First-principles data

According to r2SCAN meta-GGA, SrPdCuGe2 [I-4m2] has an electron–phonon coupling constant λ of 0.65, a relative contribution of the three lowest phonon branches to λ of 50 %, a critical temperature for superconductivity of 2.1 K, an anisotropic T$_{c}$ of 2.2 K, a McMillan T$_{c}$ of 2.4 K and a critical temperature T$_{c}$ estimated with the Allen–Dynes equation of 2.5 K.
According to r2SCAN meta-GGA, orthorhombic Y$_{3}$Sc$_{2}$Cu$_{3}$ [Immm] has an electron–phonon coupling constant λ of 0.51, a relative contribution of the three lowest phonon branches to λ of 20 %, a critical temperature for superconductivity of 1.1 K, an anisotropic T$_{c}$ of 1.3 K, a McMillan T$_{c}$ of 1.3 K and a critical temperature T$_{c}$ estimated with the Allen–Dynes equation of 1.3 K.
According to r2SCAN meta-GGA, hexagonal WNiP [P-62m] has an electron–phonon coupling constant λ of 0.92, a relative contribution of the three lowest phonon branches to λ of 25 %, a critical temperature for superconductivity of 11 K, an anisotropic T$_{c}$ of 12 K, a McMillan T$_{c}$ of 11 K and a critical temperature T$_{c}$ estimated with the Allen–Dynes equation of 12 K.
According to PBEsol + spin-orbit coupling, CdI2-type zirconium ditelluride has an electron–phonon coupling constant λ of 0.38, a relative contribution of the three lowest phonon branches to λ of 29 %, a critical temperature for superconductivity of 0.13 K, an anisotropic T$_{c}$ of 0.18 K, a McMillan T$_{c}$ of 0.15 K and a critical temperature T$_{c}$ estimated with the Allen–Dynes equation of 0.16 K.
At the r2SCAN meta-GGA level, hexagonal Zr$_{3}$Cu$_{4}$Ge$_{2}$ [P-62m] shows an electron–phonon coupling constant λ of 0.29, a relative contribution of the three lowest phonon branches to λ of 16 %, a critical temperature for superconductivity of 0.00 K, an anisotropic T$_{c}$ of 0.00 K, a γ (with electron-phonon mass enhancement) of 10 mJ/(K² mol of formula units) and a total density of states at E$_{F}$ (spin up + spin down) of 0.37 per eV per atom.
According to r2SCAN meta-GGA, TiRh4Zn2Al [P4/mmm] has an electron–phonon coupling constant λ of 0.10, a relative contribution of the three lowest phonon branches to λ of 24 %, a critical temperature for superconductivity of 0.00 K, an anisotropic T$_{c}$ of 0.00 K, a γ (with electron-phonon mass enhancement) of 4.4 mJ/(K² mol of formula units) and a total density of states at E$_{F}$ (spin up + spin down) of 0.21 per eV per atom.
Experimentally, Ca3Rh8B6 (Fmmm) has a superconducting temperature of 4 K. According to r2SCAN meta-GGA, orthorhombic Ca$_{3}$Rh$_{8}$B$_{6}$ [Fmmm] has an electron–phonon coupling constant λ of 0.34, a relative contribution of the three lowest phonon branches to λ of 9 %, a critical temperature for superconductivity of 0.00 K, an anisotropic T$_{c}$ of 0.54 K, a γ (with electron-phonon mass enhancement) of 15 mJ/(K² mol of formula units) and a total density of states at E$_{F}$ (spin up + spin down) of 0.27 per eV per atom.
At the r2SCAN meta-GGA level, Ru3Al2B2 [Cmmm] shows an electron–phonon coupling constant λ of 0.98, a relative contribution of the three lowest phonon branches to λ of 71 %, a critical temperature for superconductivity of 9.2 K, an anisotropic T$_{c}$ of 12 K, a McMillan T$_{c}$ of 9.7 K and a critical temperature T$_{c}$ estimated with the Allen–Dynes equation of 10 K.
According to r2SCAN meta-GGA, tetragonal LaRh$_{2}$Si$_{2}$ [I4/mmm] has an electron–phonon coupling constant λ of 0.43, a relative contribution of the three lowest phonon branches to λ of 32 %, a critical temperature for superconductivity of 0.58 K, an anisotropic T$_{c}$ of 0.94 K, a McMillan T$_{c}$ of 0.69 K and a critical temperature T$_{c}$ estimated with the Allen–Dynes equation of 0.71 K.
Experimentally, Pb (Fm-3m) has an electron–phonon coupling constant of 1.55 (inversion of superconducting tunnelling spectra) and a superconducting temperature of 7.2 K (bulk). At the PBEsol + spin-orbit coupling level, face-centered cubic metallic lead shows an electron–phonon coupling constant λ of 1.57, a critical temperature for superconductivity of 6.5 K, an anisotropic T$_{c}$ of 6.6 K, a McMillan T$_{c}$ of 6.1 K, a critical temperature T$_{c}$ estimated with the Allen–Dynes equation of 6.7 K and a superconducting pairing gap of 1.2 meV.
According to r2SCAN meta-GGA, rhombohedral Ga$_{2}$Ti$_{5}$N$_{3}$ [R-3m] has an electron–phonon coupling constant λ of 0.55, a relative contribution of the three lowest phonon branches to λ of 8 %, a critical temperature for superconductivity of 3.8 K, an anisotropic T$_{c}$ of 7.0 K, a McMillan T$_{c}$ of 4.4 K and a critical temperature T$_{c}$ estimated with the Allen–Dynes equation of 4.5 K.
According to PBEsol + spin-orbit coupling, tetragonal HfCuSiAs [P4/nmm] has an electron–phonon coupling constant λ of 0.19, a relative contribution of the three lowest phonon branches to λ of 14 %, a critical temperature for superconductivity of 0.00 K, an anisotropic T$_{c}$ of 0.00 K, a γ (with electron-phonon mass enhancement) of 1.8 mJ/(K² mol of formula units) and a total density of states at E$_{F}$ (spin up + spin down) of 0.16 per eV per atom.